2H-SiC [P63mc], started as wurtzite
functional: DFT (PBEsol)
volume: 10.4 A^3/atom
experiment: volume 10.34 Å³/atom (diffraction)

Fe2RuNi [P4/mmm]
functional: PET-OMat-S (machine-learned potential)
remark: not the ground state
volume: 12.3 A^3/atom

thulium nitride [Fm3̄m]
functional: DFT (PBEsol)
remark: not the ground state
volume: 13.4 A^3/atom
experiment: volume 13.90 Å³/atom (diffraction)

SnSiO₄ [P2], +2% biaxial strain in the (001) plane
functional: SevenNet-0 (machine-learned potential)
volume: 16.4 A^3/atom

AlB₇As₈ [Imm2]
functional: PET-OMat-S+D3(BJ) (machine-learned potential)
volume: 19.3 A^3/atom

HfZr2TiO8 [I-42m]
functional: r2SCAN meta-GGA
volume: 11.0 A^3/atom

zinc-blende cadmium sulfide, -1% uniaxial strain along [111]
functional: Stillinger-Weber (force field)
volume: 24.7 A^3/atom
experiment: unstrained CdS (F-43m): volume 24.81 Å³/atom (diffraction)

Ge₃Si₅ [Cm]
functional: DFT-LDA
volume: 20.6 A^3/atom